Computed values

We ran r2SCAN meta-GGA on NbAs (space group I41md) and found that its G-modulus is 97.2 GPa, its Young's modulus E is 245 GPa, its ν is 0.26, its D<sub>calc</sub> is 7.92 g/cc, its hydrostatic bulk modulus is 170 GPa and its universal anisotropy index A^U is 0.50. In experiments on NbAs (I41md), the density is 7.93 g/cm³ (tetragonal) and the bulk modulus is 180 GPa (tetragonal, high-pressure XRD).
When Sr<sub>2</sub>CaPd<sub>9</sub> (space group R-3m) is calculated with r2SCAN meta-GGA, the nearest-neighbour spacing d(Pd–Pd) is 2.70 angstrom, the Sr–Pd nearest-neighbor distance is 3.11 angstrom and the Ca–Pd nearest-neighbor distance is 3.12 angstrom.